DFT results

Formula	Symmetry	System	experimental value	Theory	V/N [Å^3/atom]
Cu2AuTaTe4	P-42m	-	-	r2SCAN+D3	26.9
Rb2AgNbS4	Fddd	-	volume 29.60 Å³/atom (diffraction)	r²SCAN	30.2
Cs2U3Si2O13	R-3m	-	-	r²SCAN	17.2
cubic perovskite BaVO3	-	-	-	r2SCAN+rVV10	12.1
Mn4F11	P1	-	-	r2SCAN+U	12.7
Cs4MnS4	Immm	-	-	r2SCAN+rVV10	36.6
CrWCl6	P-31m	-	-	r2SCAN+U	26.8
Sc2HfCu2P4	P-3m1	no spin	-	r²SCAN	17.1
SbAsF8	P21/m	-	volume 15.48 Å³/atom (diffraction)	r2SCAN+D4	14.4
CaPbF4	I41/amd	-	-	PBE0	15.5
PtIr3S6	Pc	-	-	r²SCAN	16.1
YF3	P63/m	-	YF3 (Pnma): volume 11.95 Å³/atom (diffraction)	HSE06	13.5